First-principles data

When InNaCs2H6 (Fm-3m) is calculated with evGW@r²SCAN, the calculated smallest direct gap is 4.178 eV.
We ran DFT (PBEsol) on NaLuP2O6 (R3) and found that its lowest optical phonon at the zone centre (negative if imaginary) is 98.34 cm⁻¹, its mean electronic relative permittivity is 4.599 and its long-wavelength refractive index (mean over directions) is 2.144.
We ran HSE06 hybrid DFT on La6As2Se3S (C2) (with the lattice vectors of La6P2Se3S) and found that its calculated band gap is 0.00 eV.
When AgTi (Pmma) (biaxially strained by +2.4% in the (010) plane) is calculated with PET-OMat-S (machine-learned potential), the volume is 17.5 Å³/atom. In the lab, unstrained AgTi (P4/mmm) shows a volume of 17.17 Å³/atom (diffraction).
When LuSc3O6 (R3) is calculated with DFT (PBEsol), the energy of formation is -3.59 eV/atom.
When Ba2GeTe2F2 (P-4m2) is calculated with LC-ωPBE, the calculated smallest direct gap is 5.622 eV.
We ran r2SCAN meta-GGA on SnMnF6 (Fm-3m) (remark: not the ground state) and found that its largest spin moment on one atom is 4.422 μB.
When NaK3Rb2O2Te (Pmm2) is calculated with r2SCAN meta-GGA, the mean electron mass is 0.46 m_e.
When Zn3Be3TeSe5 (Cm) is calculated with HSE06 hybrid DFT, the hole mass (harmonic mean over directions) is 0.340 m_e, the shear modulus (Hill average) is 36.28 GPa, the Young's modulus (Hill average) is 91.88 GPa, the highest zone-centre vibration of the computed cell is 505.9 cm⁻¹, the energy of mixing from BeZnTe2 and BeZnSe2 in the R3m structure is 33.15 meV/atom and the Poisson's ratio (Hill average) is 0.266.
When NbSiP (P4/nmm) is calculated with HSE06 hybrid DFT, the density of states within about 0.2 eV of the Fermi level is 0.174 states/eV per atom.
We ran PET-OMat-S (machine-learned potential) on B19 IrW (biaxially strained by +0.75% in the (100) plane) (remark: without LO-TO splitting) and found that its top optical phonon is 174 cm-1.
We ran DFT (PBEsol) on ZrNa2Li2S3Se (P1) (remark: doubtful: it relaxed to a cell whose proportions differ from the given one's by over 8%) and found that its volume is 25.4 Å³/atom.
We ran EV93 on NiK4P2S8 (P-1) (remark: doubtful) and found that its mean electron mass is 4.84 m_e.
When Al4La (I4/mmm) (on the lattice of Mg4La) is calculated with HSE06 hybrid DFT, the calculated band gap is 0.00 eV.
We ran rVV10 on Sb2SSe2 (C2/m) and found that its density is 5.123 g/cm³, its mean distance to the nearest neighbour is 2.688 Å, its lattice constant a is 14.02 Å, its lattice constant b is 4.051 Å, its lattice constant c is 10.04 Å and its β of the conventional cell is 99.47 °.
We ran DFT (PBEsol) on WPd3Cu2 (P4/mmm) and found that its calculated band gap is 0.00 eV.